Simulation summary

Task: estimate the HSE06 hybrid DFT result for Rb2MgCrF6 [P4/mmm].
Answer: largest atomic moment 3.20 μB, magnetisation 0.00 T and lead of parallel spins over the best other order -6 meV per magnetic atom

Q: What does r2SCAN meta-GGA give for monoclinic perovskite BiMnO3 [C2/c]?
A: The largest atomic moment is 3.81 μB, the magnetisation is 0.76 T, the size of the spin polarisation at Fermi level is 100 % and the lead of parallel spins over the best other order is 52 meV per magnetic atom.
Experimentally, it has a net moment of 0.78 μB/atom (at 5 K). Experimentally, BiMnO3 (monoclinic perovskite, C2) has an ordered moment of 3.2 μB (for Mn, 20 K, neutron powder diffraction).

Q: What does r2SCAN meta-GGA give for NiCoSe2 [P-4m2]?
A: The largest atomic moment is 1.95 μB, the magnetisation is 0.00 T, the size of the spin polarisation at Fermi level is 0.0 % and the lead of parallel spins over the best other order is -59 meV per magnetic atom.

Q: What does r2SCAN meta-GGA give for LiCu3Fe4O12 [Im-3]?
A: The largest atomic moment is 2.89 μB, the magnetisation is 0.78 T, the size of the spin polarisation at Fermi level is 20 % and the lead of parallel spins over the best other order is 91 meV per magnetic atom.